Simulation summary

The (110) surface of beta-gallium mononitride (6.3 Å film) was studied in LDA, where its mean distance to the nearest neighbour equals 1.868 Å, its distance between the film's outermost nuclei equals 4.773 Å and its shortest distance between two atoms equals 1.828 Å. AlInBPAs2 (C2221) was studied in PBE, where its volume equals 20.9 Å³/atom. ZrHf₄C₅ (No. 12) was studied in PBE, where its density of states within about 0.2 eV of the Fermi level equals 0.137 states/eV per atom. The (100) surface of MoNb (No. 65) (12.8 Å film) was studied in PET-OMat-S (machine-learned potential), where its surface energy equals 2.84 J/m2. The (010) surface of orthorhombic platinum monosilicide (No. 62) (3.6 Å film) was studied in LDA, where its density of states within about 0.2 eV of the Fermi level equals 0.641 states/eV per atom. Within PBE+D3(BJ), the (11-20) surface of BiZnHgBr (No. 156) (9.4 Å film) is found to have an ionization energy of 4.65 eV. The (110) surface of CoVSi (No. 216) (11.4 Å film) was studied in PBEsol, where its surface energy equals 2.99 J/m2. AlGa₂As₂Sb (No. 31) was studied in PBEsol, where its calculated smallest direct gap equals 0.529 eV. Siᵢ× in AgIrSi₂ (No. 31) (32-atom cell) was studied in PBEsol, where its density of states within about 0.4 eV of the Fermi level equals 0.295 states/eV per atom. Within PBEsol, Zn₅CdS₆ (No. 160) is found to have a lattice constant a of 3.833 Å and a lattice constant c of 56.84 Å. The (100) surface of WGeSi (No. 72) (12.0 Å film) was studied in r2SCAN, where its work function equals 4.54 eV. Within PBEsol, the (10-10) surface of Ti₂CN (No. 166) (5.2 Å film) is found to have a work function of 3.99 eV. An isolated sheet of Th₂SeS₅ (No. 6) (1 layer) was studied in r²SCAN+D3(BJ) (remark: doubtful), where its mean electron mass equals 0.40 m_e. A sheet of PbC2O4 (P-1) (1 layer) was studied in rev-vdW-DF2, where its ionization energy equals 6.08 eV. tetragonal AGS was studied in HSE06@PBE, where its calculated smallest direct gap equals 2.210 eV. Experimentally, AgGaS2 (I-42d) has a band gap of 2.7 eV. SnGeSi₅C₅ (No. 8) was studied in r2SCAN, where its mean distance from Ge to its 3 nearest neighbours equals 1.983 Å and its mean distance from Sn to its 3 nearest neighbours equals 2.763 Å. zircon-type hafnium(IV) silicate was studied in PBEsol (remark: doubtful: it includes the strain energy of another functional's geometry), where its energy of formation equals -3.31 eV/atom. Experiment gives it a formation enthalpy of -2050.6 kJ/mol (hafnon (zircon structure), 298 K, drop solution calorimetry). Hᵢ× in alpha-cristobalite silicon(IV) oxide (No. 92) (24-atom cell) was studied in PBE, where its net spin moment of the cell equals 1 μB and its largest spin moment on one atom equals 0.262 μB. Within PBEsol, Pd3RuPt2Si3 (Amm2) is found to have a mean distance from Pt to its 4 nearest neighbours of 2.448 Å. Within PBE+D3(BJ), Ga₂TeSe (No. 187) (remark: doubtful: the gap is so narrow that the bands may be crossed or inverted) is found to have a calculated band gap of 0.13 eV. When GaTe0.5Se0.5 (alloy, monoclinic, C2/m) is measured, the band gap is 1.8 eV (nanostructure, photoluminescence). Within PBE, a film with its surfaces parallel to the (001) planes of nickel monosilicide (NiSi) (about 8 Å thick, with Al for the outermost Si) is found to have a work function of 4.01 eV. Within PBEsol, F substituting for N in TaMoN (P4/nmm) (1 in 8) (remark: doubtful: it includes the strain energy of another functional's geometry) is found to have a substitution energy of 2.12 eV. TiMg₂GeO₆ (No. 146) was studied in MS2, where its calculated band gap equals 3.70 eV. Bi₃Cs₄Cl₃ (No. 8) was studied in r2SCAN, where its mean distance from Bi to its nearest neighbour equals 2.955 Å. A neutral Hf-on-Zr antisite in a sheet of HfZrSe4 (36-atom cell) was studied in HSE06, where its calculated widest gap near the Fermi level equals 1.080 eV and its calculated gap between filled and empty levels equals 1.080 eV. Within PET-MAD-S 1.6 (machine-learned potential), Au₄N₃F₃ (No. 5) is found to have a lowest optical phonon at the zone centre (negative if imaginary) of -133.2 cm⁻¹. Within rVV10, an isolated sheet of BiSbSe₂Te (No. 160) (2 layers) is found to have an ionization energy of 5.58 eV. Within PET-OMat-S (machine-learned potential), Ga substituting for Si in Si4GeC3 (P-43m) (1 in 16) is found to have a substitution energy of 0.78 eV. The (110) surface of osbornite (titanium(III) nitride) (9.0 Å film) was studied in PBEsol, where its work function equals 3.16 eV. In the lab, TiN (Fm-3m) shows a work function of 4.5 eV (approximate value). The (11-20) surface of CoNiAl (P3m1) (5.2 Å film) was studied in PBEsol, where its net moment equals 0.48 μB/atom. Within PBE, the (001) surface of NbTi₂N₃ (No. 139) (6.5 Å film) is found to have a surface energy of 1.33 J/m2. NiCo₃Si₄ (No. 146) was studied in PBE, where its density of states within about 0.4 eV of the Fermi level equals 0.352 states/eV per atom.